DFT results

MnFe$_2$Pd$_3$ [P2/m, monoclinic] was studied in r2SCAN meta-GGA (remark: doubtful: it includes the strain energy of another functional's geometry), where its E$_f$ equals -0.22 eV per atom.

SnSi$_4$C$_5$ [I$\bar{4}$m2, tetragonal] (biaxial ε$_∥$ = -1.5%, (100) plane) was studied in DFT (PBEsol), where its atomic volume equals 11.1 A^3/atom.

Within PET-OMat-S (machine-learned potential), GaAlBP$_3$ [P6$_3$mc, hexagonal] (remark: doubtful: it includes the strain energy of another functional's geometry) is found to have an E$_f$ of 0.10 eV per atom.

Within PET-OMAD-S+D3(BJ) (machine-learned potential), Sb2Te3 [R-3m] (-0.75% uniaxial strain along [11-20]) is found to have an atomic volume of 29.6 A^3/atom. In the lab, unstrained Sb2Te3 (R-3m) shows a volume of 31.97 Å³/atom (302 K, diffraction).

Within CHGNet 0.3.0 (machine-learned potential), La$_2$FeGaO$_6$ [R$\bar{3}$, rhombohedral] (remark: without LO-TO splitting) is found to have a highest Γ-point phonon frequency of 691 cm^-1.

zinc-blende mercury(II) selenide [F$\bar{4}$3m, cubic] was studied in DFT (PBEsol), where its modulus of rigidity (Hill average) equals 14.29 GPa, its polycrystalline Young's modulus (Hill) equals 39.23 GPa, its elastic stiffness coefficient c$_{11}$ equals 61.30 GPa, its elastic stiffness coefficient c$_{12}$ equals 46.56 GPa, its elastic stiffness coefficient c$_{44}$ equals 22.21 GPa and its ν$_H$ equals 0.373. Experimentally, it has a shear modulus of 14.8 GPa (isotropic average of measured elastic constants), a C11 of 62.2 GPa (ultrasonic wave velocities), a C12 of 43.1 GPa (at 300 K, by pulse-echo sound-velocity measurements), a C44 of 22.7 GPa (ultrasonic wave velocities) and a Poisson's ratio of 0.361 (isotropic average of measured elastic constants).

Within DFT-LDA, AuMn [Pm$\bar{3}$m, cubic] (with the lattice vectors of VMn) is found to have a net magnetization of 1.15 μB/atom.

TaTi$_3$N$_4$ [Pmm2, orthorhombic] was studied in DFT (PBEsol), where its net magnetization equals 0.17 μB/atom.

MnFePt$_6$ [P4/mmm, tetragonal] was studied in PET-OMat-S (machine-learned potential), where its elastic stiffness coefficient c$_{44}$ equals 101.3 GPa, its ν$_H$ equals 0.326, its polycrystalline longitudinal sound velocity equals 4.108 km s⁻¹, its shear sound speed (polycrystalline) equals 2.088 km s⁻¹ and its Debye characteristic temperature from elastic data equals 282.3 K.

SiO2 [Imma] (-0.8% biaxial strain in the (100) plane) was studied in r2SCAN meta-GGA, where its atomic volume equals 18.3 A^3/atom. Experimentally, unstrained SiO2 (P3221) has a volume of 12.58 Å³/atom (298 K, diffraction).

Within rVV10, TiTa$_3$O$_8$ [P2/m, monoclinic] is found to have an atomic volume of 11.9 A^3/atom.

Within SevenNet-0 (machine-learned potential), Pb$_3$BPO$_3$ [P6$_3$/mmc, hexagonal] is found to have an E$_f$ of -1.15 eV per atom.

Within DFT (PBEsol), Pb$_2$TiSnO$_6$ [P4mm, tetragonal] is found to have a lowest zone-center optical phonon frequency (negative if imaginary) of -90.96 cm^-1 and an average high-frequency dielectric constant of 6.768.

Fe$_3$GaBi [R$\bar{3}$m, rhombohedral] (biaxial ε$_∥$ = +0.8%, (0001) plane) was studied in DFT (PBEsol), where its density of states N(E) averaged over approximately E$_F$ ± 0.2 eV equals 0.625 states/eV per atom, its spin polarization ratio near the Fermi energy equals 0.34 % and its largest single-site spin moment (m$_{max}$) equals 2.185 μ_B.

Ge3SiO8 [R-3] (-1% biaxial strain in the (10-10) plane) was studied in HSE06@PBE, where its calculated lowest direct band-gap energy E$_{dir}$ equals 3.668 eV.

Na$_2$Cu$_4$S$_3$ [C2/m, monoclinic] (biaxial ε$_∥$ = +1.2%, (010) plane) was studied in SevenNet-0 (machine-learned potential), where its atomic volume equals 16.9 A^3/atom. In the lab, unstrained Na2Cu4S3 (C2/m) shows a volume of 16.50 Å³/atom (diffraction).

Tl$_2$TeCl$_6$ [Fm$\bar{3}$m, cubic] was studied in GLLB-SC, where its direction-averaged hole mass m$_h$ (harmonic mean) equals 3.322 m_0.

Ca$_2$SnSb [Amm2, orthorhombic] (biaxial ε$_∥$ = +0.8%, (010) plane) was studied in MACE-MPA-0 (machine-learned potential), where its atomic volume equals 30.4 A^3/atom.

Within DFT (PBEsol), cubic yttrium(III) hydride ((001)-plane biaxial strain: +2.4%, cell clamped out of plane) is found to have an E(ε) − E(0) of 5.748 meV atom⁻¹ and a mean in-plane normal stress in the tension-positive convention of 4.469 GPa.

Ga$_7$Te$_{10}$ [R32, rhombohedral] (P = 2 GPa) was studied in PET-MAD-S 1.6 (machine-learned potential), where its atomic volume equals 30.0 A^3/atom. Experimentally, Ga7Te10 (R32) at ambient pressure has a volume of 31.10 Å³/atom (diffraction).

wurtzite magnesium telluride (wurtzite input cell) was studied in HSE06@PBE, where its calculated lowest direct band-gap energy E$_{dir}$ equals 3.280 eV. In the lab, it shows a band gap of 3.49 eV (β, wurtzite, direct).

TaNb$_2$P$_3$ [Fdd2, orthorhombic] was studied in DFT (PBEsol), where its atomic volume equals 15.5 A^3/atom.

Within DFT (PBE), rubidium hydride (RbH) [Fm$\bar{3}$m, cubic] (with the lattice vectors of CsH) is found to have a bulk modulus B of 5 GPa. Measurements on RbH (Fm-3m) find a bulk modulus of 10 GPa (powder, high-pressure X-ray diffraction).

Ca$_2$CoVO$_6$ [P4/mmm, tetragonal] was studied in SevenNet-0 (machine-learned potential) (remark: without LO-TO splitting), where its highest Γ-point phonon frequency equals 635 cm^-1.